First-principles data

Q: What does DFT (PBEsol) give for Mg2ZrTi3O10 [No. 8]?
A: The average volume per atom is 11.8 Å^3/atom.

Task: estimate the MS0 result for stannite Cu2HgGeTe4.
Answer: average volume per atom 27.8 Å^3/atom

Task: estimate the r2SCAN meta-GGA result for ZnY2 [No. 123].
Answer: average volume per atom 26.4 Å^3/atom

Task: estimate the r2SCAN meta-GGA result for TiPtAu [No. 129].
Answer: average volume per atom 16.2 Å^3/atom

Q: What does r²SCAN-L give for AuCuGa [No. 156]?
A: The average volume per atom is 15.4 Å^3/atom.

Task: estimate the PET-OMat-S (machine-learned potential) result for stannite-type Cu2FeGeSe4.
Answer: average volume per atom 22.2 Å^3/atom

Q: What does r2SCAN meta-GGA give for HfV3S6 [No. 148]?
A: The average volume per atom is 19.5 Å^3/atom.

Task: estimate the r²SCAN+D3(BJ) result for SrTiF5 [No. 15].
Answer: average volume per atom 16.4 Å^3/atom

Q: What does r2SCAN meta-GGA give for NbV2In [No. 123]?
A: The average volume per atom is 16.5 Å^3/atom.

Q: What does DFT (PBEsol) give for TiTa2C2 [Immm]?
A: The average volume per atom is 12.5 Å^3/atom.

Task: estimate the HSEsol result for MnRh [Pm-3m] (+0.8% biaxial strain in the (110) plane).
Answer: average volume per atom 14.1 Å^3/atom
Experimentally, unstrained MnRh (Pm-3m) has a volume of 14.10 Å³/atom (diffraction).

Task: estimate the r2SCAN meta-GGA result for Mg2CdPd3Zn2 [Immm].
Answer: average volume per atom 15.6 Å^3/atom

Q: What does MACE-MPA-0 (machine-learned potential) give for K2Ag2TiSe4 [C222]?
A: The average volume per atom is 29.2 Å^3/atom.

Task: estimate the SevenNet-0 (machine-learned potential) result for Ba2Sr2As2O [No. 139].
Answer: average volume per atom 30.1 Å^3/atom

Q: What does r²SCAN+rVV10 give for orthorhombic silicon(IV) sulfide?
A: The average volume per atom is 24.2 Å^3/atom.
Experiment gives SiS2 (Ibam) a volume of 24.65 Å³/atom (diffraction).

Q: What does DFT (PBEsol) give for SnGe4C [No. 44] (at 3 GPa)?
A: The average volume per atom is 19.7 Å^3/atom.